crystal	symmetry	case	method	calculated direct band gap [eV]	lab value
barium lead titanium oxide BaPbTi2O6	P4mm, no. 99	-	r²SCAN0	4.521	-
barium magnesium bromide Ba2MgBr6	P-3m1, no. 164	-	DFT (PBEsol)	3.228	-
CdS (cadmium sulfide)	P63/mmc, no. 194	-1% uniaxial strain along [11-20]	HSE06@PBE	1.626	unstrained CdS (P63mc): band gap = 2.4 eV (295 K)
ordered MnPS1.5Se1.5	R3, no. 146	+0.5% biaxial strain in the (0001) plane	rev-vdW-DF2	0.989	-
MgTe (magnesium telluride)	Fm-3m, no. 225	at 3 GPa	GW (G₀W₀@PBE)	3.308	MgTe (zincblende, F-43m) at ambient pressure: band gap = 3.4 eV (direct, low temperature)
Ga2AlAs3	I-4m2	-	r2SCAN meta-GGA	1.424	-
InAl5P6	Cm	-	HSE06@PBE	2.640	-
ordered Mg0.5Zn0.5O	R-3m, no. 166	+2.25% biaxial strain in the (0001) plane	DFT (PBE)	1.951	Mg0.5Zn0.5O (alloy, P63mc): band gap = 4.5 eV (film)
ordered W0.75Mo0.25Se2	Pmm2, no. 25	-	mBJ	1.230	-
ordered In0.25Al0.75P0.25As0.75	Pm, no. 6	-2.4% uniaxial strain along [001]	GW (G₀W₀@PBE)	1.858	-
barium calcium zirconium oxide Ba2CaZr3O9	Cmmm, no. 65	on the lattice of Ba2CaTi3O9	HSE06 hybrid DFT	5.070	-
Ba3Sr3Ge2S2	P-4m2	-	PBE0	0.567	-
orthorhombic lanthanum dititanate	Cmc21, no. 36	-1.5% biaxial strain in the (001) plane	DFT (PBE)	3.258	unstrained La2Ti2O7 (monoclinic perovskite, P21): band gap = 3.8 eV
lanthanum aluminum oxide La3AlO6	Amm2, no. 38	-	HSE06 hybrid DFT	4.610	-
ordered SnS1.5Te0.5	C2, no. 5	at 0.5 GPa	B3PW91	2.652	-
WO2	R3m	-	HSE06@PBE	2.158	-